Computed values

Formula & Space group & System & measured & Theory & Result \\
\hline
Sc3Pb & No. 139 & - & - & DFT-r2SCAN & volumetric mass density 6.01 g cm⁻³; ΔE vs. competing phases 52 meV/atom; cohesive energy E_c 4.06 eV per atom; density of states at the Fermi energy 0.94 per eV per atom \\
lithium metaborate & No. 14 & - & optical gap 7.56 eV (vacuum-UV transmission cutoff) & DFT-HSE06 & calculated VBM–CBM gap 7.46 eV \\
HoGaO3 & No. 62 & - & - & DFT-r2SCAN & modulus of elasticity in shear 96 GPa; modulus of elasticity in tension 250 GPa \\
GaAlO2 & No. 166 & - & - & DFT-r2SCAN & modulus of elasticity in shear 134 GPa; modulus of elasticity in tension 320 GPa \\
AgAl3As2Se2 & No. 42 & - & - & DFT-r2SCAN & formation energy from the elements -0.62 eV per atom \\
NdFe2Ge2 & I4/mmm & (103) surface & - & DFT-r2SCAN & γ_surf 1.18 J/m2 \\
In3AlP4 & No. 215 & (100) surface plane & - & DFT-r2SCAN & γ_surf 1.03 J/m2 \\
K2NiF4-type Ba2ZrO4 & - & - & - & DFT-r2SCAN & calculated minimum direct band gap 3.79 eV \\
CsH2PO2 & Pnma & - & - & diffusion Monte Carlo on cohesion (with LDA's fixed nodes) & cohesive energy E_coh from diffusion quantum Monte Carlo 3.83 eV per atom \\
GdFeO3-type TmVO3 & - & - & - & DFT-r2SCAN & volume per atom 10.9 Å^3/atom \\
NdMgAsO & P4/nmm & - & - & r²SCAN+rVV10 & formation energy from the elements -2.19 eV per atom \\
scheelite-type barium molybdate(VI) & - & - & optical gap 4.3 eV (scheelite, powder, solid-state synthesis at 900 C, crystallite size 154 nm, UV-Vis absorption) & G0W0@HSE06 & lowest direct HSE06+G0W0 bandgap 6.95 eV; minimum direct gap minus fundamental gap (G0W0 on HSE06) 0.00 eV \\
BaGe2 & Pnma & - & band gap 1.0 eV (orthorhombic) & DFT-HSE06 & calculated minimum direct band gap 1.15 eV; calculated band gap in the presence of spin-orbit coupling 1.04 eV \\
Ba2Ru3O10 & No. 12 & - & - & DFT-r2SCAN & magnetization M 0.01 μB/atom \\
Cu2FeO2(BO3) & P21/c & - & - & r²SCAN+U & formation energy from the elements -1.57 eV per atom \\
Pd4AgTe & No. 11 & - & - & a search for other structures (r²SCAN+rVV10, from learned potentials' guesses) & ΔE from this crystal to the lowest-energy alternative found by structure search -5 meV/atom \\
Li4CdO3 & No. 44 & - & - & DFT-HSE06 & calculated VBM–CBM gap 3.36 eV \\
HfZr5N4 & R-3m & - & - & the RPA on the bulk modulus (on r²SCAN's orbitals) & bulk modulus K calculated within the RPA 209 GPa \\
PdRhO2 delafossite & - & (11-20) surface plane & - & DFT-r2SCAN & electron work function 4.59 eV \\
RaAlSi5O2N7 & No. 1 & - & - & DFT-HSE06 & calculated minimum direct band gap 5.79 eV \\
Ti10Al3Sb3 & Fmm2 & - & - & DFT-r2SCAN & formation energy from the elements -0.51 eV per atom \\
silver hexafluorotantalate & No. 132 & - & - & DFT-HSE06 & calculated minimum direct band gap 5.48 eV \\
Fe2Zn3 & No. 139 & - & - & PBEsol+DMFT at 600 K with a fixed double counting & magnetic-ion character at the poorer band edge in DMFT, set to 0 if gapless or if a wide band determines the gap 0.00 % \\
Bi2ZnO5 & No. 61 & - & - & DFT-r2SCAN & formation energy from the elements -1.20 eV per atom \\